Q: What does r2SCAN meta-GGA give for CaCePt4 in F-43m, no. 216?
A: The volume is 19.1 Å³ per atom.

Q: What does r²SCAN+rVV10 give for Sr2Ca3Bi4 in P2_1/c, no. 14?
A: The volume is 33.6 Å³ per atom.

Q: What does r²SCAN+rVV10 give for K2BeSe2 in Ibam, no. 72?
A: The volume is 26.2 Å³ per atom.

Task: estimate the r2SCAN meta-GGA result for La2ScIr4Ga3 in P-4m2, no. 115.
Answer: volume 19.5 Å³ per atom

Task: estimate the r²SCAN+rVV10 result for Na3IrCl7 in Cm, no. 8.
Answer: volume 27.0 Å³ per atom

Q: What does r2SCAN meta-GGA give for CsSr(N3)3 in C2/c, no. 15?
A: The volume is 16.6 Å³ per atom.

Q: What does r2SCAN meta-GGA give for La2Rh3Bi2 in I213?
A: The volume is 24.7 Å³ per atom.

Task: estimate the r2SCAN meta-GGA result for tribarium tungstate (Ba3WO6) in P-1, no. 2.
Answer: volume 17.4 Å³ per atom

Q: What does r2SCAN meta-GGA give for Nb15MoO40F in C2, no. 5?
A: The volume is 13.9 Å³ per atom.

As measured, Tl3Al13S21 (Cm) has a volume of 22.85 Å³/atom (295 K, diffraction).
Q: What does r2SCAN meta-GGA give for Tl3Al13S21 in Cm, no. 8?
A: The volume is 23.3 Å³ per atom.

As measured, C9H9NO4 (P-1) has a volume of 9.83 Å³/atom (294 K, diffraction).
Task: estimate the r²SCAN+rVV10 result for C9H9NO4 in P-1, no. 2.
Answer: volume 9.1 Å³ per atom

Task: estimate the r2SCAN meta-GGA result for Ca2AuSi3 in Fmmm, no. 69.
Answer: volume 21.2 Å³ per atom

Task: estimate the r2SCAN meta-GGA result for Hf3Pd3Al2 in P63/mcm.
Answer: volume 17.4 Å³ per atom

In the lab, ErHCl (R-3m) shows a volume of 17.95 Å³/atom (diffraction).
Task: estimate the r²SCAN+rVV10 result for ErHCl in R-3m, no. 166.
Answer: volume 17.5 Å³ per atom

Q: What does r2SCAN meta-GGA give for Cs2SrPu2O7 in I4/mmm, no. 139?
A: The volume is 18.4 Å³ per atom.

Q: What does r2SCAN meta-GGA give for La4CuSn8 in Pmm2, no. 25?
A: The volume is 28.5 Å³ per atom.